Simulation summary

formula; space group; functional; mean atomic volume [Å3/atom]; measured
Cs2PoAt6; Fm-3m; r²SCAN; 51.4; -
Ga2GeSe; I-42d; r2SCAN+D3(BJ); 23.5; -
BaS3; Aea2; r²SCAN; 28.6; BaS3 (P21212): volume = 24.16 Å³/atom (diffraction)
BaSr3S2H4; Cm; r2SCAN-L; 22.0; -
ZrVMo2N4; P2/m; PET-OMat-S (machine-learned potential); 10.3; -
ThCuPO; P4/nmm; r2SCAN+D4; 15.6; -
Ta2MoWSi2C6; Cm; BEEF-vdW; 12.5; -
NbVO5; P2_1/m; CHGNet 0.3.0 (machine-learned potential); 13.8; -
zinc cyanamide; R-3m; LDA; 10.1; ZnCN2 (I-42d): volume = 13.16 Å³/atom (293 K, diffraction)
Rh3In; Pmmn; PET-MAD-S 1.6 (machine-learned potential); 15.0; -
Y2FeGa6; Fm-3m; r²SCAN; 18.1; -
yttrium tantalate; I4_1/amd; MACE-MPA-0 (machine-learned potential); 15.2; YTaO4 (P2/c): volume = 12.25 Å³/atom (diffraction)